Q: What does DFT-PBEsol give for PtNi3Si4 (No. 6) (+1.5% (001) biaxial strain)?
A: The lattice constant a is 5.309 Å, the lattice constant b is 3.459 Å, the lattice constant c is 5.601 Å, the density is 7.806 g/cm³, the mean distance to the nearest neighbour is 2.310 Å and the shortest distance from Ni to its first shell of neighbours is 2.253 Å.

Task: estimate the DFT-PBEsol result for BaCuSnO4 (No. 107) (pressure: 2.5 GPa).
Answer: lattice constant a 3.800 Å, lattice constant c 12.90 Å, density 6.835 g/cm³, mean distance to the nearest neighbour 2.095 Å, shortest distance from O to its first shell of neighbours 1.901 Å and longest distance from O to its first shell of neighbours 2.129 Å

Q: What does DFT-PBEsol give for ordered Ga1.5Al0.5O3 (No. 146) (under uniaxial strain of +0.75% in the [0001] direction)?
A: The lattice constant a is 4.940 Å, the lattice constant c is 13.44 Å, the density is 5.824 g/cm³, the mean distance to the nearest neighbour is 1.909 Å, the shortest distance from O to its first shell of neighbours is 1.884 Å and the longest distance from O to its first shell of neighbours is 2.103 Å.

Q: What does DFT-PBE give for Mg6ZnS7 (R-3m) (-0.75% uniaxial strain along [0001])?
A: The lattice constant a is 3.689 Å, the lattice constant c is 62.60 Å, the density is 2.941 g/cm³, the mean distance to the nearest neighbour is 2.596 Å, the shortest distance from Mg to its first shell of neighbours is 2.603 Å and the longest distance from Mg to its first shell of neighbours is 2.612 Å.

Task: estimate the DFT-PBEsol result for CoRuAl2 (P4/mmm) (-1.5% uniaxial strain along [001]).
Answer: lattice constant a 2.927 Å, lattice constant c 5.706 Å, density 7.268 g/cm³, mean distance to the nearest neighbour 2.502 Å, shortest distance from Ru to its first shell of neighbours 2.538 Å and longest distance from Ru to its first shell of neighbours 2.538 Å

Q: What does DFT-PBE give for PtAuSn2 (No. 164)?
A: The lattice constant a is 4.289 Å, the lattice constant c is 5.579 Å, the density is 11.76 g/cm³ and the mean distance to the nearest neighbour is 2.786 Å.

Q: What does DFT-r2SCAN give for Ge7Si5 (No. 156)?
A: The lattice constant a is 3.920 Å, the lattice constant c is 19.44 Å, the density is 4.165 g/cm³, the mean distance to the nearest neighbour is 2.398 Å, the shortest distance from Si to its first shell of neighbours is 2.366 Å and the longest distance from Si to its first shell of neighbours is 2.423 Å.

Q: What does r2SCAN+D3(BJ) give for TaSn3Se8 (No. 10) (+0.5% (010) biaxial strain)?
A: The lattice constant a is 6.219 Å, the lattice constant b is 3.721 Å, the lattice constant c is 13.50 Å, the density is 6.214 g/cm³, the mean distance to the nearest neighbour is 2.651 Å and the shortest distance from Sn to its first shell of neighbours is 2.687 Å.

Experiment gives unstrained Sr2MoO4 (K2MgF4 type, I4/mmm) a = 3.92, c = 12.84 Å.
Task: estimate the DFT-PBEsol result for layered perovskite Sr2MoO4 (under uniaxial strain of +2.4% in the [110] direction).
Answer: lattice constant a 3.900 Å, lattice constant c 12.75 Å, density 5.743 g/cm³, mean distance to the nearest neighbour 2.117 Å, shortest distance from Mo to its first shell of neighbours 1.950 Å and longest distance from Mo to its first shell of neighbours 2.088 Å

Task: estimate the r2SCAN+D3(BJ) result for In2Ga2Se3Te (No. 156) (-0.8% (0001) biaxial strain).
Answer: lattice constant a 3.935 Å, lattice constant c 16.83 Å, density 5.397 g/cm³, mean distance to the nearest neighbour 2.592 Å, shortest distance from Se to its first shell of neighbours 2.519 Å and longest distance from Se to its first shell of neighbours 2.624 Å

As measured, unstrained ZnS (16-layer polytype, P63mc) has a = 3.82, c = 50.08 Å (diffraction). As measured, unstrained ZnS (wurtzite, P63mc) has a density of 4.03 g/cm³.
Task: estimate the DFT-PBEsol result for ZnS (No. 186) (+0.8% (11-20) biaxial strain).
Answer: lattice constant a 3.805 Å, lattice constant c 49.91 Å, density 4.167 g/cm³, mean distance to the nearest neighbour 2.325 Å, shortest distance from Zn to its first shell of neighbours 2.324 Å and longest distance from Zn to its first shell of neighbours 2.335 Å

Q: What does DFT-r2SCAN give for YSc2InN4 (I-4m2) (+0.75% biaxial strain in the (001) plane)?
A: The lattice constant a is 4.690 Å, the lattice constant c is 9.230 Å, the density is 5.719 g/cm³, the mean distance to the nearest neighbour is 2.250 Å, the shortest distance from Y to its first shell of neighbours is 2.347 Å and the longest distance from Y to its first shell of neighbours is 2.390 Å.

In the lab, Mn3ZnC (perovskite, Pm-3m) shows a = 3.92 Å.
Task: estimate the DFT-PBE result for cubic antiperovskite Mn3ZnC (spin-paired calculation).
Answer: lattice constant a 3.778 Å, density 7.456 g/cm³ and mean distance to the nearest neighbour 2.046 Å

Task: estimate the DFT-PBEsol result for ordered SnS1.75Te0.25 (No. 160).
Answer: lattice constant a 7.505 Å, lattice constant c 17.88 Å, density 4.723 g/cm³, mean distance to the nearest neighbour 2.599 Å, shortest distance from Sn to its first shell of neighbours 2.570 Å and longest distance from Sn to its first shell of neighbours 2.869 Å

Task: estimate the DFT-PBE result for Pb3ZrTi2O9 (No. 25) (-0.8% (001) biaxial strain).
Answer: lattice constant a 3.915 Å, lattice constant b 11.66 Å, lattice constant c 4.763 Å, density 7.275 g/cm³, mean distance to the nearest neighbour 2.018 Å and shortest distance from O to its first shell of neighbours 1.742 Å

Q: What does DFT-PBEsol give for C3Si2 (No. 160) (+1% (0001) biaxial strain)?
A: The lattice constant a is 3.021 Å, the lattice constant c is 37.44 Å, the density is 3.105 g/cm³, the mean distance to the nearest neighbour is 1.742 Å, the shortest distance from C to its first shell of neighbours is 1.529 Å and the longest distance from C to its first shell of neighbours is 1.885 Å.